## In2BNAs2 in P3m1, no. 156
DFT (LDA) results
remark: without LO-TO splitting
highest Γ-point phonon frequency: 979 1/cm

## VB3 in R-3m
DFT-r2SCAN results
ΔHf: -0.42 eV per atom

## C54-titanium disilicide, uniaxial strain ε = +1.2% along [001]
DFT-PBEsol results
density of states N(E) averaged over approximately EF ± 0.2 eV: 0.378 states/eV per atom
direction-averaged ωp: 5.120 eV
direction-averaged ρλ: 11.99 10⁻¹⁶ Ω m²
axial stress under uniaxial loading (tensile positive): 4.561 GPa
experiment: unstrained TiSi2 (Fddd): plasma energy = 4.2 eV (Drude fit to optical constants)

## PdCd2 in P-3m1, no. 164
DFT (LDA) results
computed band gap: 0.00 eV